DFT results

Task: estimate the LDA result for AgZn (P4/mmm).
Answer: cell volume per atom 15 Å^3/atom
Experiment gives AgZn (Pm-3m) a volume of 15.72 Å³/atom (diffraction).

Task: estimate the PET-OMAD-S+D3(BJ) (machine-learned potential) result for 2H-SiC (P63mc) (started as wurtzite).
Answer: cell volume per atom 10 Å^3/atom
As measured, it has a volume of 10.34 Å³/atom (diffraction).

Q: What does PBEsol give for 8H-ZnS (-0.5% biaxial strain parallel to (10-10))?
A: The cell volume per atom is 19 Å^3/atom.
In the lab, unstrained ZnS (8-layer polytype, P63mc) shows a volume of 19.71 Å³/atom (diffraction).

Q: What does PBE give for Cs2IrCl6 (Fm-3m)?
A: The cell volume per atom is 33 Å^3/atom.

Task: estimate the PET-OMAD-S (machine-learned potential) result for tetragonal BiNaK2F6 (P4/mmm) (at 1.5 GPa).
Answer: cell volume per atom 18 Å^3/atom

Q: What does GFN1-xTB (tight binding) give for Co4NiSi10 (C2/m)?
A: The cell volume per atom is 14 Å^3/atom.

Q: What does PBE give for monoclinic GeSiN2O (Cm)?
A: The cell volume per atom is 13 Å^3/atom.

Q: What does PBE give for trigonal SnInCuAu2 (P3m1)?
A: The cell volume per atom is 21 Å^3/atom.

Q: What does PET-OMat-S (machine-learned potential) give for Cr3P (I-42m)?
A: The cell volume per atom is 11 Å^3/atom.

Q: What does PET-OMAD-S (machine-learned potential) give for monoclinic ZrHf3N4 (C2/m) (ordered C2/m structure with 46% unlike-atom pairs)?
A: The cell volume per atom is 11 Å^3/atom.

Task: estimate the PET-MAD-S 1.6 (machine-learned potential) result for trigonal HfSi5Ge6 (P3m1).
Answer: cell volume per atom 22 Å^3/atom

Q: What does PBE give for monoclinic GaScN2 (C2/m)?
A: The cell volume per atom is 11 Å^3/atom.

Q: What does PET-OMat-S (machine-learned potential) give for thortveitite-type Y2Si2O7?
A: The cell volume per atom is 13 Å^3/atom.
When Y2Si2O7 (C2/m) is measured, the volume is 12.92 Å³/atom (280 K, diffraction).

Q: What does r2SCAN give for CdHg5Se6 (P1)?
A: The cell volume per atom is 27 Å^3/atom.

Q: What does PBE give for orthorhombic NiPdPtFe3 (Amm2) (uniaxial strain ε = +0.8% along [100])?
A: The cell volume per atom is 13 Å^3/atom.

Task: estimate the PBEsol result for hexagonal Ru3LaSi2 (P6/mmm).
Answer: cell volume per atom 16 Å^3/atom
In the lab, Ru3LaSi2 (P63/m) shows a volume of 16.55 Å³/atom (diffraction).

Q: What does MACE-MPA-0 (machine-learned potential) give for CrTiSiN (R3m) (-1% biaxial strain in the (0001) plane)?
A: The cell volume per atom is 11 Å^3/atom.

Q: What does PBE give for monoclinic In8As5Sb3 (Pm)?
A: The cell volume per atom is 32 Å^3/atom.

Task: estimate the PET-OMAD-S (machine-learned potential) result for cubic Ru4LaP12 (Im-3).
Answer: cell volume per atom 15 Å^3/atom

Q: What does CHGNet 0.3.0 (machine-learned potential) give for trigonal HfGe2SiO8 (P3) (-1.2% biaxial strain parallel to (0001))?
A: The cell volume per atom is 19 Å^3/atom.

Task: estimate the PBEsol result for cubic SnP2 (Pa-3).
Answer: cell volume per atom 21 Å^3/atom

Q: What does rev-vdW-DF2 give for PtNiO4 (C2/m)?
A: The cell volume per atom is 11 Å^3/atom.

Q: What does PBEsol give for rhombohedral NbLiO3 (R3m)?
A: The cell volume per atom is 12 Å^3/atom.
Measurements on NbLiO3 (R3c) find a volume of 10.61 Å³/atom (293 K, diffraction).

Task: estimate the PBE result for trigonal TiSi2TaC4 (P3m1).
Answer: cell volume per atom 12 Å^3/atom